Computed values

With r2SCAN meta-GGA, we obtain for PdTe5 (space group P2/m) a calculated VBM–CBM gap of 0.00 eV.

With HSEsol, we obtain for cubic CoCu$_{2}$O$_{4}$ (space group Fd$\bar{3}$m) a calculated VBM–CBM gap of 1.04 eV.

Calculations on Ca$_{3}$Cl$_{3}$P perovskite with HSE06 hybrid DFT yield a calculated VBM–CBM gap of 2.78 eV.

With HSE06 hybrid DFT, we obtain for triclinic Ge$_{4}$S$_{3}$Se (space group P$\bar{1}$) a calculated VBM–CBM gap of 1.65 eV.

With HSE06 hybrid DFT, we obtain for itsiite (B$_{2}$Ba$_{2}$CaO$_{14}$Si$_{4}$) a calculated VBM–CBM gap of 6.68 eV.

Calculations on monoclinic Ca$_{2}$O$_{8}$Sn$_{3}$ (space group C2/m) with r2SCAN meta-GGA yield a calculated VBM–CBM gap of 3.28 eV.

With HSE06 hybrid DFT, we obtain for CaY2Te4 (space group P2/m) a calculated VBM–CBM gap of 1.29 eV.

With HSE06 hybrid DFT, we obtain for tetragonal BaCaTe$_{4}$ (space group I422) a calculated VBM–CBM gap of 0.93 eV.

Calculations on monoclinic Sb$_{3}$Se$_{6}$Y (space group P2$_{1}$/m) with HSE06 hybrid DFT yield a calculated VBM–CBM gap of 1.22 eV.

Calculations on cubic K$_{2}$O$_{3}$Pb$_{2}$ (space group I2$_{1}$3) with GW (G0W0 from HSE06) yield a calculated VBM–CBM gap of 3.14 eV.

With r2SCAN+rVV10, we obtain for tetragonal BeS$_{5}$Zn$_{4}$ (space group I$\bar{4}$) a calculated VBM–CBM gap of 3.24 eV.

Experiment gives BrK (Fm-3m) a band gap of 7.4 eV. Calculations on cubic BrK (space group Pm$\bar{3}$m) with r2SCAN meta-GGA yield a calculated VBM–CBM gap of 4.77 eV.

In the lab, As2TeSe2 (amorphous) shows an optical gap of 1.01 eV (optical absorption edge). Calculations on As2TeSe2 (space group C2/m) with G0W0 with spin-orbit coupling yield a calculated VBM–CBM gap of 0.73 eV.

Calculations on rhombohedral InMg$_{2}$O$_{6}$Sb (space group R3) with HSE06 hybrid DFT yield a calculated VBM–CBM gap of 4.07 eV.

With r2SCAN meta-GGA, we obtain for Sc5Ru4Pb (space group P4/mmm) a calculated VBM–CBM gap of 0.00 eV.

Calculations on trigonal CTaV (space group P3m1) with GGA-PBEsol yield a calculated VBM–CBM gap of 0.00 eV.

With r2SCAN meta-GGA, we obtain for LiCaPaF8 (space group I-4) a calculated VBM–CBM gap of 4.82 eV.

With r2SCAN meta-GGA, we obtain for orthorhombic MnO$_{7}$Y$_{3}$ (space group Amm2) a calculated VBM–CBM gap of 0.12 eV.

Experiment gives MgS4Sc2 (Fd-3m) a band gap of 3.0 eV (powder, 300 K, optical). With HSE06 hybrid DFT, we obtain for spinel MgS$_{4}$Sc$_{2}$ a calculated VBM–CBM gap of 2.61 eV.

With HSE06 with spin-orbit coupling, we obtain for tetragonal InPPt$_{5}$ (space group P4/mmm) a calculated VBM–CBM gap of 0.00 eV.

Calculations on orthorhombic CdNaO$_{4}$V (space group Cmcm) with HSE06 hybrid DFT yield a calculated VBM–CBM gap of 4.70 eV.

In the lab, BAs (F-43m) shows a band gap of 1.83 eV (zincblende, single crystal, UV-Vis transmission). With HSE06 hybrid DFT, we obtain for cubic BAs (space group F-43m) a calculated VBM–CBM gap of 1.82 eV.

Calculations on rhombohedral CsO$_{8}$Te$_{3}$Y (space group R$\bar{3}$) with HSE06 hybrid DFT yield a calculated VBM–CBM gap of 4.64 eV.

With HSE06 hybrid DFT, we obtain for monoclinic CdO$_{3}$Zn$_{2}$ (space group Cc) a calculated VBM–CBM gap of 1.73 eV.

Calculations on γ-TiH (space group P42/mmc) with r2SCAN meta-GGA yield a calculated VBM–CBM gap of 0.00 eV.

Measurements on CsI (Pm-3m) find an optical gap of 5.88 eV (9 K, three-photon spectroscopy). With HSE06 hybrid DFT, we obtain for B2 CsI a calculated VBM–CBM gap of 4.79 eV.

Experiment gives AlAs (F-43m) a band gap of 2.17 eV (298 K). Calculations on AlAs with HSE06 hybrid DFT yield a calculated VBM–CBM gap of 2.08 eV.

With r2SCAN meta-GGA, we obtain for rhombohedral AlFe$_{6}$Ge (space group R$\bar{3}$m) a calculated VBM–CBM gap of 0.00 eV.

Calculations on Ca2GaGeN (space group P21/m) with HSE06 hybrid DFT yield a calculated VBM–CBM gap of 0.41 eV.

Experiment gives AlGdO3 (Pnma) an optical gap of 7.08 eV (host exciton energy). Calculations on orthorhombic AlGdO$_{3}$ with HSE06 hybrid DFT yield a calculated VBM–CBM gap of 6.83 eV.

Experiment gives B2O3 (phase not stated) a band gap of 9.0 eV. With GW (G0W0 from HSE06), we obtain for β-B2O3 (space group Cmc21) a calculated VBM–CBM gap of 12.49 eV.

With HSE06 hybrid DFT, we obtain for monoclinic Ag$_{2}$MgS$_{2}$Se$_{2}$Si (space group C2) a calculated VBM–CBM gap of 2.20 eV.